EuHCl (space group P4/nmm)
functional: LDA+U
highest spin moment of any atom: 6.745 μB

Ba$_3$Tb$_2$O$_5$Cl$_2$ (space group I4/mmm, #139)
functional: PBEsol+U
highest spin moment of any atom: 5.883 μB

LiCrSe$_2$ (10$\bar{1}$0) surface (space group P$\bar{3}$m1, #164), film 9.5 angstroms in thickness
functional: DFT-HSE06
highest spin moment of any atom: 3.158 μB

cadmium ferrite (CdFe$_2$O$_4$) (space group I4$_1$/amd, #141)
functional: PBEsol+SOC
highest spin moment of any atom: 3.740 μB
largest orbital moment magnitude on any atom: 0.033 μB

Pd$_4$Al$_7$Co (space group Fd$\bar{3}$m, #227), dopants far apart
functional: DFT-r2SCAN
highest spin moment of any atom: 1.993 μB

NpOS (100) surface (space group P4/nmm, #129), film 9.4 angstroms in thickness
functional: DFT-r2SCAN
highest spin moment of any atom: 3.218 μB

NiGaO$_3$, (001) film, ~9 Å thick ({0001} of the parent hexagonal lattice), outermost Ga replaced by Sc
functional: DFT-PBEsol
highest spin moment of any atom: 1.253 μB

Tl2CdMnF6 (space group Fm-3m)
functional: DFT-r2SCAN
highest spin moment of any atom: 4.580 μB

Tl2ReCl2Br4 (space group C2/m)
functional: HISS
remark: not the ground state
highest spin moment of any atom: 2.184 μB

Ba$_2$UCuO$_6$ (space group I4/m, #87)
functional: PBEsol+U
highest spin moment of any atom: 0.612 μB

α-Cu3V2O8 (space group P-1), (001) surface, 12.1 Å film
functional: DFT-r2SCAN
highest spin moment of any atom: 0.695 μB

copper(II) tantalate (CuTa$_2$O$_6$) (space group P$\bar{1}$, #2), (001) surface plane, film 11.9 angstroms in thickness
functional: DFT-PBEsol
remark: not the ground state
highest spin moment of any atom: 0.620 μB

CaMnF$_6$ (100) surface (space group C2/m, #12), film 11.7 angstroms in thickness
functional: DFT-r2SCAN
highest spin moment of any atom: 2.565 μB

trirutile Cr$_2$TeO$_6$
functional: r2SCAN+rVV10
highest spin moment of any atom: 2.558 μB
observed: ordered moment = 2.45 μB (powder, for Cr, 4.2 K, neutron diffraction)

Na$_2$FeSe$_2$ (space group Ibam, #72)
functional: TASK
remark: not the ground state
highest spin moment of any atom: 3.508 μB

Ba$_2$CaCr$_2$O$_6$ (space group I4/mmm, #139)
functional: SOGGA
highest spin moment of any atom: 2.669 μB